Computed values

DFT-LDA predicts that gamma-indium monoselenide (R3m) (remark: doubtful: the gap is so narrow that the bands may be crossed or inverted) has a calculated energy gap of 0.1 eV. Experimentally, InSe (R3m) has a band gap of 1.32 eV (rhombohedral, indirect). rev-vdW-DF2 predicts that GeMg2O4Sn (Cm) (-3% strain along [100], no Poisson relaxation) has an electron band mass of 1.74 mₑ. optB88-vdW gives PbSe2Sn3Te2 (I4/mmm) (under biaxial strain of +3% in the (001) plane) a strain energy of 19.92 meV/atom and a mean biaxial stress (tension positive) of 3.071 GPa. DFT-LDA gives C3Si2 (R3m) (at p = 3 GPa) a near-Fermi-level density of states (DOS, window half-width ≈ 0.2 eV) of 0.154 states/eV per atom. PET-MAD-S 1.6 (machine-learned potential) predicts that As2Ga3P (P3m1) (in the In3PAs2 lattice) has an elastic stiffness c44 of 30.29 GPa, a Hill-averaged Poisson ratio of 0.050, a speed of sound (longitudinal, polycrystalline) of 4.141 km/s, an aggregate shear-wave velocity V_S of 2.850 km/s and a Debye temperature from elastic constants of 306.0 K. HSE06@PBE gives AlAs4Ga2In (P-4m2) (-2.25% [110] uniaxial strain) a calculated energy gap of 1.0 eV. HSE06@PBE gives a sheet of BiSbS3 (-0.75% uniaxial strain in its plane, at right angles to a shortest lattice vector) a calculated energy gap of 1.4 eV. DFT (PBEsol) predicts that Ti2C (R-3m) (remark: without LO-TO splitting) has a top zone-centre optical mode of 655 cm^-1. CHGNet 0.3.0 (machine-learned potential) predicts that cubic barium fluoride (Fm-3m) has an atomic volume of 21 Å^3/atom. In experiments on it, the volume is 19.86 Å³/atom (diffraction). DFT (PBE) predicts that NbP4Pd4V4 (I4/m) has an E_form of -0.6 eV per atom. HSE06@PBE predicts that CdO4Sn3 (P4mm) has a calculated min. direct gap of 1.820 eV. r2SCAN meta-GGA predicts that AlGaIn4Lu4N10 (Pm) has an electron band mass of 0.19 mₑ.